Formula	Symmetry	System	Method	Result	expt.
niobium(IV) sulfide	-	freestanding sheet	SevenNet-l3i5 (machine-learned potential)	lowest optical phonon at the zone centre (negative if imaginary) 216.4 cm⁻¹	-
MoTaTe₄	P6̄m2	-	rev-vdW-DF2	density of states within about 0.2 eV of the Fermi level 0.560 states/eV per atom	-
ReWS₄	-	freestanding sheet, +2% in-plane biaxial strain	PBEsol	work function 4.35 eV	-
zirconium silicon sulfide	P4/nmm	biaxially strained by -0.5% in the (001) plane	LDA	volume 16.1 Å³ per atom	unstrained ZrSiS (P4/nmm): volume = 16.95 Å³/atom (diffraction)
ordered PdNiSi₀.₅Ge₁.₅	Pm	-	LDA	calculated band gap 0.00 eV	-
wurtzite ZnS	P63mc	-2.4% biaxial strain in the (0001) plane	PBEsol	static dielectric constant 8.5	unstrained ZnS (F-43m): static permittivity = 8.9 (300 K, oscillator fit to infrared reflectivity)
full-Heusler AlCo₂Cr	-	biaxially strained by +2.4% in the (001) plane, cell otherwise fixed	PET-OMat-S (machine-learned potential)	energy relative to the unstrained cell 17.38 meV/atom; mean in-plane stress, positive in tension 9.553 GPa	-
MgSnO₂	P4mm	-	HSE06@PBE	calculated band gap 2.32 eV	-
VTiTa₂O₈	Imm2	-	PET-OMat-S (machine-learned potential)	volume 11.6 Å³ per atom	-
Mn₂La₃Er₂	C2/c	-	PBE	volume 28.0 Å³ per atom	-
MnWS₂Se₂	P3m1	-	PBE	density of states within about 0.2 eV of the Fermi level 0.375 states/eV per atom; spin polarisation near the Fermi level 61.41 %; largest spin moment on one atom 1.520 μB	-
NaCl-type lanthanum monoarsenide	-	biaxially strained by -3% in the (001) plane, cell otherwise fixed	MACE-MPA-0 (machine-learned potential)	lowest optical phonon at the zone centre (negative if imaginary) 116.2 cm⁻¹	-